Simulation summary

[GGA-PBEsol] V4Mo5 in I4/mmm: volume per atom = 14.2 Å³/atom
[r²SCAN] Ca3Bi3As2PSe2S in P1: volume per atom = 26.4 Å³/atom
[BLYP] Cd4Te3Se in P-43m: volume per atom = 36.1 Å³/atom
[GGA-PBEsol] Al2Co in Fm-3m: volume per atom = 14.7 Å³/atom
[PET-OMat-S (machine-learned potential)] Cs2TcBr4I2 in I4/mmm: volume per atom = 40.9 Å³/atom
[r²SCAN] Al9W2Ti in Fmmm: volume per atom = 15.0 Å³/atom
[GGA-PBEsol] AlScCu2Se4 in Fmm2: volume per atom = 22.4 Å³/atom
[SevenNet-l3i5 (machine-learned potential)] HfBi2Cu2O4SeS in Cmcm: volume per atom = 15.0 Å³/atom
[GGA-PBEsol] AuYbSb in P63mc: volume per atom = 23.2 Å³/atom [measured: volume = 23.99 Å³/atom (diffraction)]
[r²SCAN] InGa3N2Sb2 in R3m: volume per atom = 20.6 Å³/atom
[r²SCAN] Ga5As4Sb in I-4m2: volume per atom = 23.9 Å³/atom
[Stillinger-Weber (force field)] Hg8S6TeSe in Cm: volume per atom = 26.4 Å³/atom
[MACE-MPA-0 (machine-learned potential)] AuAg7Hf in Imm2: volume per atom = 18.3 Å³/atom
[MACE-MPA-0 (machine-learned potential)] ZrW2Cr2MoN6 in P312: volume per atom = 9.9 Å³/atom
[GGA-PBEsol] orthorhombic chromium monoboride: volume per atom = 8.1 Å³/atom [measured: volume = 8.50 Å³/atom (diffraction)]
[r2SCAN+D3(BJ)] lithium hexachlorohafnate in R-3: volume per atom = 22.2 Å³/atom
[PET-OMAD-S (machine-learned potential)] AlCuIrTi in F-43m: volume per atom = 13.7 Å³/atom
[r²SCAN] Ga3In3N5As in Cm: volume per atom = 15.2 Å³/atom
[HSE] Pt5Rh3Ag in Fmm2: volume per atom = 14.8 Å³/atom
[HSE12s] Zr4Zn2O in P-1: volume per atom = 17.6 Å³/atom
[r²SCAN] AlCoTi in P63/mmc: volume per atom = 13.4 Å³/atom
[r²SCAN] lutetium orthoaluminate in Pm-3m: volume per atom = 9.8 Å³/atom
[rev-vdW-DF2] Zr4I8BrCl3 in Cm: volume per atom = 35.2 Å³/atom
[GGA-PBEsol] scandium digermanide in Cmcm: volume per atom = 17.8 Å³/atom